We ran r²SCAN+D3 on ZrSe3 (P2_1/m, No. 11) and found that its ion-clamped dielectric constant is 9.33.
When Ba3Gd2P4S16 (Pbcn, No. 60) is calculated with PBE0, the calculated minimum direct energy gap is 4.20 eV.
When CsErZnTe3 (Cmcm, No. 63) is calculated with DFT (PBE), the E_f is -1.1 eV/atom.
When antiferroelectric orthorhombic PbHfO3 is calculated with DFT-LDA, the static dielectric constant ε_0 is 82. When it is measured, the static permittivity is 390 (300 K, at 100 kHz).
When cubic ZnS is calculated with HSE06 hybrid DFT, the Debye temperature T_D is 359 K. In experiments on ZnS (F-43m), the Debye temperature is 315 K (cubic, 300 K).
When Ti3SiC2 (P63/mmc) is calculated with MS2, the longitudinal velocity of sound is 9.40 km/s, the transverse sound velocity is 5.79 km/s and the Debye temperature T_D is 832 K. In experiments on it, the longitudinal speed of sound is 9.14 km/s (polycrystal), the transverse speed of sound is 5.613 km/s (polycrystal, ultrasonic pulse-echo) and the Debye temperature is 784 K (312 MAX phase, from elastic constants).
We ran B3LYP on CdI2-type FeI2 (remark: it relaxed far from the starting structure) and found that its average volume per atom is 50 Å^3/atom.
When Ce6Si4S17 (P-1, No. 2) is calculated with BLYP, the unit-cell parameter a is 9.316 Å, the unit-cell edge length b is 10.235 Å, the c is 14.735 Å, the unit cell angle ∠(b, c) is 82.30 °, the lattice angle β is 87.32 ° and the unit-cell parameter γ is 88.49 °.
We ran PET-MAD (a learned potential that was trained on r²SCAN), at its own relaxed structure and not DFT's on Au2HfAl (Fm-3m, No. 225) and found that its E_f is -0.5 eV/atom.
When NaMnF3 (Pnma) is calculated with r²SCAN+U, the calculated minimum direct energy gap is 3.99 eV.
We ran revPBE on MnBr2 (P-3m1, No. 164) (remark: it relaxed far from the starting structure) and found that its calculated minimum direct energy gap is 2.25 eV. When MnBr2 (P-3m1) is measured, the band gap is 5.1 eV (film, 2 layers, 1.7 K, scanning tunnelling spectroscopy).
When SnP2S6 (R3, No. 146) is calculated with OFR2, the average volume per atom is 23 Å^3/atom.
When hexagonal Ce2O3 is calculated with HSEsol, the unit-cell parameter a is 3.840 Å and the c is 6.001 Å. When it is measured, a = 3.89, c = 6.07 Å (D5_2 type).
When cubic KMnF3 is calculated with r²SCAN+D4, the E_f is -3.0 eV/atom.
When CsGdZnTe3 (Cmcm, No. 63) is calculated with PBE0, the unit-cell parameter a is 4.466 Å, the unit-cell edge length b is 17.157 Å and the c is 11.831 Å. Experimentally, it has a = 4.416, b = 16.715, c = 11.699 Å (153 K, diffraction, on the paper's own axes).
We ran optB88-vdW on rock-salt CaTe (Fm-3m) and found that its unit-cell parameter a is 6.356 Å. Experiment gives it a = 6.358 Å (cubic).
When wulfenite (PbMoO4) (I4_1/a, No. 88) is calculated with vdW-DF2, the E_f is -2.2 eV/atom. Experimentally, it has a formation enthalpy of -1052.3 kJ/mol (wulfenite, 298 K).
We ran DFT (PBE) on alpha-Li3BO3 and found that its E_f is -2.3 eV/atom.
When α-BeSO4 is calculated with revPBE+D3, the calculated minimum direct energy gap is 7.44 eV.
We ran DFT (PBE) on cubic PbF2 and found that its unit-cell parameter a is 6.001 Å. Measurements on it find a = 5.93 Å (CaF2 type (C1), phase stable above 200 C).
We ran BEEF-vdW on Mg10Si3O14(OH)4 (Pnn2, No. 34) and found that its E_f is -2.5 eV/atom. When Mg10Si3O14(OH)4 (superhydrous B, Pnnm) is measured, the formation enthalpy is -9328 kJ/mol (298 K, drop-solution calorimetry).
We ran r2SCAN meta-GGA on roquesite (CuInS2) (remark: without LO-TO splitting) and found that its highest-frequency Γ mode without LO–TO splitting is 320 cm-1. Experimentally, it has a highest zone-centre phonon of 328 cm⁻¹ (infrared spectroscopy).
We ran MS2 on zircon TbVO4 and found that its G_iso is 50.0 GPa, its E (polycrystalline average) is 134 GPa, its effective isotropic Poisson ratio is 0.341, its elastic constant C11 is 246 GPa, its elastic constant C12 is 52.9 GPa and its elastic constant C13 is 93.9 GPa. Measurements on it find a C11 of 240 GPa and a C12 of 55 GPa.
We ran r²SCAN+rVV10 on blue gold (AuIn2) and found that its bulk elastic modulus is 76 GPa.
We ran B3LYP on bismite (Bi2O3) and found that its calculated E_g is 4.0 eV. Experiment gives it a band gap of 2.85 eV (α, monoclinic).
We ran DFT (PBEsol) on CsCuS6 (P-1) and found that its unit-cell parameter a is 7.101 Å, its unit-cell edge length b is 10.755 Å, its c is 11.079 Å, its unit cell angle ∠(b, c) is 74.76 °, its lattice angle β is 86.04 ° and its unit-cell parameter γ is 77.67 °.
When rock-salt ScN (Fm-3m) is calculated with r2SCAN meta-GGA, the average volume per atom is 11 Å^3/atom. In the lab, ScN (Fm-3m) shows a volume of 11.46 Å³/atom (diffraction).
When MgCr2O4 (Fd-3m) is calculated with vdW-DF-cx, the average volume per atom is 10 Å^3/atom. In experiments on it, the volume is 10.33 Å³/atom (diffraction).
When NbFeSb (F-43m) is calculated with optB86b-vdW, the average volume per atom is 17 Å^3/atom.
We ran r²SCAN0 on delta-NaAsSe2 (on the r2SCAN+rVV10 structure) and found that its calculated minimum direct energy gap is 2.42 eV. In experiments on NaAsSe2 (gamma, monoclinic Pc), the band gap is 1.87 eV (powder, 300 K, diffuse reflectance).
We ran r²SCAN+D3 on ReCl3 (R-3m, No. 166) and found that its average volume per atom is 26 Å^3/atom. In experiments on ReCl3 (R-3m), the volume is 26.13 Å³/atom (diffraction).
When TiBr4 (Pa-3, No. 205) is calculated with BLYP (remark: it relaxed far from the starting structure), the E_f is -1.4 eV/atom. When TiBr4 (Pa-3) is measured, the formation enthalpy is -155 kcal/mol (298 K).